Computed values

- CaIrO3-type MgGeO3, zinc substitutional on germanium, site fraction 1/6: r2SCAN computed largest Eg near the Fermi energy 2.985 eV, computed E_LUMO − E_HOMO 0.000 eV; vs experimental value: undoped MgGeO3 (Pbca): optical gap 5.68 eV (polycrystal, 295 K, diffuse reflectance)
- LiCuIn2Se4 (space group I-42m), neutral vacancy on the indium sublattice, cell size N_atoms = 32: DD-PBE0 (remark: doubtful: the moment doesn't fit the electron count, so bands are partly filled on this k-mesh) computed largest Eg near the Fermi energy 0.747 eV, computed E_LUMO − E_HOMO 0.000 eV, total magnetization of the cell 1.25 μB, maximum local spin moment 0.148 μB; vs experimental value: undoped LiCuIn2Se4 (alloy, I-42d): band gap 1.5 eV
- In3Al4N7 (space group Imm2): HSE06 computed largest Eg near the Fermi energy 1.948 eV, computed E_LUMO − E_HOMO 1.948 eV
- BaV2O6 (space group C222): DD-r²SCANH computed largest Eg near the Fermi energy 5.846 eV, computed E_LUMO − E_HOMO 5.846 eV
- InGa3As2Sb2 (space group C2): HSE06 computed largest Eg near the Fermi energy 0.702 eV, computed E_LUMO − E_HOMO 0.702 eV
- CdAs2 (space group I4122), bismuth substitutional on cadmium, site fraction 1/8: HSE06 computed largest Eg near the Fermi energy 0.347 eV, computed E_LUMO − E_HOMO 0.000 eV; vs experimental value: undoped CdAs2 (tetragonal, I4122): band gap 1.0 eV
- NaSrLaBr6 (space group P3): LDA computed largest Eg near the Fermi energy 3.139 eV, computed E_LUMO − E_HOMO 3.139 eV
- ZrV2O7 (space group Pa-3), bromine substitutional on oxygen (next to 1 V), site fraction 1/28: PBE0 computed largest Eg near the Fermi energy 2.861 eV, computed E_LUMO − E_HOMO 2.861 eV, total magnetization of the cell 1 μB, maximum local spin moment 0.908 μB; vs experimental value: undoped ZrV2O7 (Pa-3): optical gap 2.05 eV (ceramic, 298 K, UV-vis absorption)
- hexagonal delafossite YCuO2, cerium substitutional on yttrium, site fraction 1/8: HSE06 (remark: doubtful) computed largest Eg near the Fermi energy 2.299 eV; vs experimental value: undoped YCuO2 (phase not stated): optical gap 3.5 eV
- alpha-TeO2 (space group P41212), tantalum substitutional on tellurium, site fraction 1/8: HSE06 (remark: doubtful: a missing or small moment may come from starting with too little spin, or none) computed largest Eg near the Fermi energy 2.863 eV, computed E_LUMO − E_HOMO 0.000 eV; vs experimental value: undoped TeO2 (P41212): optical gap 3.5 eV
- alpha-Ga2O3 (space group R-3c), Au substituting for Ga, 25% Au: HSEsol computed largest Eg near the Fermi energy 1.766 eV, computed E_LUMO − E_HOMO 1.766 eV, total magnetization of the cell 2 μB, maximum local spin moment 0.945 μB; vs experimental value: undoped Ga2O3 (α, corundum, R-3c): band gap 5.1 eV
- LiLuC2O6 (space group R-3): DD-r²SCANH computed largest Eg near the Fermi energy 8.776 eV, computed E_LUMO − E_HOMO 8.776 eV
- Ba2CoSi2O7 (space group C2/c), F substituting for O (site 2 of 4), 1 in 28: HISS computed largest Eg near the Fermi energy 3.058 eV, computed E_LUMO − E_HOMO 3.058 eV, total magnetization of the cell 11 μB, maximum local spin moment 2.644 μB
- trigonal Se (space group P3121): HSE06 computed largest Eg near the Fermi energy 1.270 eV, computed E_LUMO − E_HOMO 1.270 eV; vs experimental value: band gap 1.8 eV (298 K)
- In2SnTeO8 (space group Cmmm), antimony substitutional on tin, site fraction 1/4: r2SCAN computed largest Eg near the Fermi energy 1.028 eV, computed E_LUMO − E_HOMO 0.000 eV
- WMo2Se2Te4 (space group P-6m2), neutral molybdenum on the tungsten site, cell size N_atoms = 36: DD-RSH-CAM computed largest Eg near the Fermi energy 0.732 eV, computed E_LUMO − E_HOMO 0.732 eV
- Sb6S4Te5, neutral tellurium on the sulfur site (site 1 of 4) in a sheet, cell size N_atoms = 30: MS0 computed largest Eg near the Fermi energy 0.868 eV, computed E_LUMO − E_HOMO 0.868 eV
- Sr2HfPtO6 (space group C2/m): HSE06 computed largest Eg near the Fermi energy 3.489 eV, computed E_LUMO − E_HOMO 3.489 eV
- ScGeSb3Te7 (space group P3m1), silicon substitutional on antimony (site 3 of 3), site fraction 1/9: vdW-DF2 (remark: doubtful: the moment doesn't fit the electron count, so bands are partly filled on this k-mesh) computed largest Eg near the Fermi energy 0.310 eV, computed E_LUMO − E_HOMO 0.000 eV
- Cd2SeTe (space group Pmm2): r²SCAN+D3(BJ)-ATM computed largest Eg near the Fermi energy 0.964 eV, computed E_LUMO − E_HOMO 0.964 eV
- CsK2YI6 (space group R3), neutral cesium on the potassium site (site 2 of 2), cell size N_atoms = 30: PBEsol computed largest Eg near the Fermi energy 3.349 eV, computed E_LUMO − E_HOMO 3.349 eV
- Sr2Cu2SSeF2 (space group P4mm): r²SCAN+rVV10 computed largest Eg near the Fermi energy 1.939 eV, computed E_LUMO − E_HOMO 1.939 eV
- Sc2Ga3AlN6 (space group P2/m), neutral N vacancy (next to 2 Al, 2 Ga and 2 Sc), 24-atom cell: HSE06 computed largest Eg near the Fermi energy 0.634 eV, computed E_LUMO − E_HOMO 0.000 eV
- WMoSSe3 (space group Pmm2): rVV10 computed largest Eg near the Fermi energy 0.836 eV, computed E_LUMO − E_HOMO 0.836 eV